Simulation summary

tetragonal Sr2CaHf2O7 in I4mm, pressurized to 1.5 GPa by DFT (PBE) => unit cell dimension a 4.107 Å, c lattice constant 20.60 Å, calculated density 6.538 g/cm³, mean NN distance 2.165 Å, shortest center-to-vertex distance in the Sr coordination polyhedron 2.322 Å, maximum first-shell Sr–neighbour separation r_max 2.914 Å
tetragonal LiFeAs (lithium iron arsenide) in P4/nmm, keeping the MnFeAs lattice by DFT (PBEsol) => density of states N(E) averaged over approximately E_F ± 0.4 eV 0.586 states/eV per atom, maximum atom-resolved spin moment 0.390 μ_B
tetragonal Cd5Ge3H in I4/mcm by DFT (PBE) => calculated density 6.993 g/cm³, mean NN distance 2.443 Å, unit cell dimension a 7.173 Å, c lattice constant 14.42 Å, mean distance between the Cd site and its first-shell neighbors 2.515 Å
FeCo3PtNi3 in Pmm2 by DFT (PBEsol) => calculated band-gap energy 0.00 eV
monoclinic ordered GeS0.2Te0.8 in Cm, (001)-plane biaxial strain: +2.4% by DFT (PBE) => cell volume per atom 27.6 Å³ per atom
trigonal TiO2 (titanium dioxide) in P3221, (0001)-plane biaxial strain: -0.8% by Buckingham (force field) => cell volume per atom 21.3 Å³ per atom [expt.: unstrained TiO2 (P42/mnm): volume = 10.38 Å³/atom (diffraction)]
Pt3Fe in Cmmm, +3% biaxial strain in the (001) plane by MEAM (force field) => E(ε) − E(0) 25.23 meV/atom, average in-plane normal stress (+ tensile, − compressive) 9.230 GPa
orthorhombic Pd (palladium) in Cmcm by EAM (force field) (remark: doubtful) => total energy with respect to the I4/mmm structure 127.7 meV/atom
tetragonal BaCrO2 in P4/mmm, (001)-plane biaxial strain: -2% by DFT (PBE) => total magnetic moment per atom 0.00 μ_B/atom
cubic CdAl2S4 (cadmium thioaluminate) in Fd-3m, keeping the CdAl2Se4 lattice by HSE06@PBE => calculated direct band gap 2.336 eV [expt.: unstrained CdAl2S4 (tetragonal, I-4): band gap = 4.2 eV (approximate)]
MoSe2 (molybdenum diselenide), 2D form, biaxial in-plane strain ε = +3% by HSE06 hybrid DFT => calculated band-gap energy 1.55 eV
high-temperature clinoenstatite (magnesium metasilicate) in C2/c by DFT (PBE) => calculated density 2.991 g/cm³, mean NN distance 1.709 Å, unit cell dimension a 10.18 Å, b lattice parameter 8.847 Å, c lattice constant 5.368 Å, conventional unit cell angle β 112.7 ° [expt.: MgSiO3 (phase not stated): density = 3.28 g/cm³]
tetragonal Ca2ZrSnO6 in P4/mmm by PBE0@PBE => calculated direct band gap 5.310 eV
monoclinic GaB5N5P in Cm by PET-MAD-S 1.6+D3(BJ) (machine-learned potential) => cell volume per atom 12.0 Å³ per atom
SrBi2O6 in P-31m, +3% uniaxial strain along [0001] by DFT (PBE) => calculated direct band gap 1.635 eV
CoCuGaSb in Pmc21, +2% biaxial strain in the (001) plane, other dimensions held by DFT (PBEsol) => calculated band-gap energy 0.00 eV
orthorhombic Na2O (sodium oxide) in Pnma, +1% [100] uniaxial strain by PET-OMAD-S (machine-learned potential) => E(ε) − E(0) 0.309 meV/atom, tension-positive uniaxial stress 0.764 GPa
L12 Ni3Pd by r2SCAN meta-GGA => density of states N(E) averaged over approximately E_F ± 0.2 eV 1.261 states/eV per atom, spin polarisation of the electronic states near the Fermi level -79.35 %, Voigt–Reuss–Hill shear modulus 88.98 GPa, Young's modulus E in the Hill approximation 233.2 GPa, elastic stiffness c11 288.7 GPa, elastic stiffness c12 163.1 GPa
3C-silicon carbide, -1% [001] uniaxial strain by DFT (PBE) => E(ε) − E(0) 1.065 meV/atom, tension-positive uniaxial stress -3.130 GPa
tetragonal TaCuCoAl in P4mm by DFT (PBEsol) (remark: doubtful) => ρλ along the c-axis 28.30 10⁻¹⁶ Ω m²
SnBiSbTe4, 2D form by DFT (PBE) => CBM effective mass 0.11 m₀
tetragonal LaPd2Ge2 in I4/mmm, keeping the LaNi2Ge2 lattice by LAK => density of states N(E) averaged over approximately E_F ± 0.2 eV 0.461 states/eV per atom
orthorhombic FeCoPtNi in Pmmm by DFT (PBEsol) => cell volume per atom 11.9 Å³ per atom
tetragonal Pb2HfTiO6 in I4mm, pressurized to 5 GPa by DFT (PBEsol) (remark: without LO-TO splitting) => maximum zone-center phonon frequency (no LO-TO splitting) 842 cm-1